Hf2ZrMoN4 (P3m1), (0001) biaxial strain, ε = -1% | r2SCAN+rVV10 | density of states N(E) averaged over approximately EF ± 0.2 eV 0.377 states/eV per atom
rock-salt NaBr (Fm-3m) | GGA-PBEsol | hole effective mass (harmonic mean over directions) 0.956 mₑ
Al3PAs2 (P3m1) | GGA-PBEsol | conduction-band effective mass 0.32 mₑ
Ta5C2N3 (R-3m), external pressure of 8 GPa | LAK | density of states N(E) averaged over approximately EF ± 0.2 eV 0.348 states/eV per atom
K3MoF6 (Fm-3m) | HSE06@PBE | magnetic moment 0.30 μB per atom
SnZnO2 (P3m1) | GGA-PBEsol | mass density 6.058 g/cm³ | mean nearest-neighbour (NN) spacing 2.062 angstrom | a-axis lattice constant 3.295 angstrom | unit-cell parameter c 18.90 angstrom | Sn-site bond length averaged over the 4 nearest neighbours 2.336 angstrom
ordered ZnS0.5Se0.5 (P-4m2), (001) biaxial strain, ε = -1% | GGA-PBE | computed band gap 1.48 eV
InGaTe2 (P-6m2) | vdW-DF-cx | Hill shear modulus 16.57 GPa | VRH Young's modulus 41.92 GPa | single-crystal elastic constant C11 66.24 GPa | single-crystal elastic constant C12 23.09 GPa | single-crystal elastic constant C13 14.27 GPa
Co4GeBi (P-6m2) | GGA-PBE | ΔHf 0.30 eV/atom
CaSn2ZnSe4 (P4mm) | SCAN | density of states N(E) averaged over approximately EF ± 0.2 eV 0.188 states/eV per atom
Al2AsPO8 (I-4), -1.2% biaxial strain in the (001) plane | GGA-PBEsol | computed direct band gap 4.687 eV
In2Al5 (R-3m), +1.2% uniaxial strain along [11-20] | GGA-PBE | mean atomic volume 19.9 Å^3/atom
ordered GaP0.5As0.5 (R3m), same cell size and shape as In2PAs | HSE06 | computed direct band gap 0.161 eV; vs experiment: GaP0.5As0.5 (alloy, F-43m): smallest direct gap = 2.04 eV (polycrystal, 1e+17 carriers per cm³, 300 K, electroreflectance)
InGaAlP3 (P3m1) | GFN1-xTB (tight binding) | single-crystal elastic constant C44 28.58 GPa | isotropic Poisson ratio (VRH) 0.303 | empirically estimated Vickers hardness 4.889 GPa | longitudinal wave speed cL in a polycrystal 5.602 km/s | polycrystalline shear wave velocity 2.980 km/s | ΘD (elastic) 348.0 K
wurtzite MgTe, (0001) biaxial strain, ε = +1.5% | MACE-MPA-0+D3(BJ) (machine-learned potential) | strain energy per atom 3.165 meV atom⁻¹ | average in-plane stress (tensile positive) 0.993 GPa
1T-HfSe2 | PBE+D3(BJ) | single-crystal elastic constant C33 46.73 GPa | single-crystal elastic constant C44 14.35 GPa | isotropic Poisson ratio (VRH) 0.205
MgHg3O4 (Pm) | r²SCAN | O-site bond length averaged over the 4 nearest neighbours 2.199 angstrom
Hf4ZrCN4 (R3m) | PET-MAD-S 1.6 (machine-learned potential) (remark: without LO-TO splitting) | highest optical phonon frequency at Γ 596 cm^-1
RbMoRuAs2 (I-4m2), +2.4% uniaxial deformation along [110] | GGA-PBE | computed band gap 0.00 eV
Mg4TiSnO8 (F-43m) | r²SCAN | mean atomic volume 10.9 Å^3/atom
MgN2 (I4/mmm) | PBE+D3(BJ) | density of states N(E) averaged over approximately EF ± 0.2 eV 0.510 states/eV per atom | average electron speed at the Fermi level 4.242 10⁵ m/s
tetragonal double perovskite Sr2CdWO6, external pressure of 10 GPa | GGA-PBE | a-axis lattice constant 5.633 angstrom | unit-cell parameter c 8.295 angstrom | mass density 7.161 g/cm³ | mean nearest-neighbour (NN) spacing 2.070 angstrom | Cd-site bond length averaged over the 6 nearest neighbours 2.223 angstrom
PbLaSn2O6 (R32) | MACE-MPA-0 (machine-learned potential) | ΔHf -2.01 eV/atom
InAlZnO4 (R3m) | WC | computed band gap 1.80 eV
ZrTe2, freestanding sheet, +0.5% uniaxial strain along the shortest lattice vector | GGA-PBEsol | minimum optical phonon frequency ω_min at the Γ point (imaginary modes negative) 97.64 cm^-1
HfRh3 (Pm-3m) | rSCAN | mean atomic volume 14.9 Å^3/atom; vs experiment: volume = 14.96 Å³/atom (diffraction)
RuNiSi2 (P2_1) | MACE-MPA-0+D3(BJ) (machine-learned potential) | Hill shear modulus 96.38 GPa | VRH Young's modulus 255.1 GPa | isotropic Poisson ratio (VRH) 0.323 | longitudinal wave speed cL in a polycrystal 6.959 km/s | polycrystalline shear wave velocity 3.556 km/s | ΘD (elastic) 521.6 K
Cs2AgFeF6 (P-3m1) | PBE+U | largest single-site spin moment (m_max) 4.400 μB
CSi2O6 (C222) | GGA-PBEsol | ΔHf -2.15 eV/atom
ordered WS1.5Se0.5 (P-6m2), P-6m2 configuration, 15% heteroatomic pairs | PBE0@PBE | computed band gap 1.98 eV
Li4Zn2SiGeO8 (Pm) | GGA-PBEsol (remark: doubtful) | hole effective mass (harmonic mean over directions) 2.740 mₑ
HfMoN2 (P-6m2) | SCAN (remark: doubtful) | average electron speed at the Fermi level 2.734 10⁵ m/s